DFT results

PBE0@PBE predicts that the (001) facet of m-ZrO2 (5.2 Å thick film) has an electron affinity of 2.07 eV. Experimentally, ZrO2 (phase not stated) has an electron affinity of 2.07 eV.
PBEsol gives the (10-11) facet of rhombohedral Al4C3 (8.7 Å thick film) an electron affinity of 2.88 eV.
PBE predicts that the (001) facet of rock salt AgBr (Fm-3m) (8.8 Å thick film) has an electron affinity of 4.57 eV. When AgBr (Fm-3m) is measured, the electron affinity is 3.5 eV.
r²SCAN+rVV10 gives the (11-20) surface of In3Al2As5 (R3m) (4.2 Å film) an electron affinity of 3.56 eV.
MS2 predicts that the (100) facet of AlGa2As2Sb (I-4m2) (4.2 Å thick film) has an electron affinity of 3.94 eV.
rSCAN predicts that a (001) slab of RbBr (~10 Å thick, outermost Rb replaced by Ag) has an electron affinity of 5.25 eV.
PBE predicts that the (11-20) facet of ferroelectric NbLiO3 (10.4 Å thick film) has an electron affinity of 3.51 eV. In the lab, NbLiO3 (R3c) shows an electron affinity of 1.5 eV.
HSE06 predicts that the (001) facet of strontianite (SrCO3) (12.7 Å thick film) has an electron affinity of 0.85 eV.
PBE+D3(BJ) predicts that an atomically thin sheet of TiHfS4 (C2/c) (2 monolayers) has an electron affinity of 5.62 eV.
HSE06@PBE gives the (11-20) facet of Ca2NI (R-3m) (7.5 Å thick film) an electron affinity of 1.85 eV.
HSE06@PBE gives an atomically thin sheet of γ-InSe (R3m) (2 monolayers) an electron affinity of 4.38 eV. Experimentally, InSe (layered, R3m) has an electron affinity of 4.45 eV (few layers).
rev-vdW-DF2 gives an atomically thin sheet of PbSnO2 (P4/nmm) (1-layer-thick film) (remark: doubtful) an electron affinity of 2.11 eV.
WC gives the (010) facet of TiSc2SiO7 (Cm) (13.0 Å thick film) an electron affinity of 2.44 eV.
LDA gives the (100) surface of GaNbO4 (C2/m) (17.9 Å film) an electron affinity of 4.72 eV.
LDA predicts that an atomically thin sheet of MoO3-II (2 monolayers) has an electron affinity of 7.20 eV. When MoO3 (Pnma) is measured, the electron affinity is 6.4 eV.
PBEsol gives an atomically thin sheet of PbI2 an electron affinity of 3.87 eV.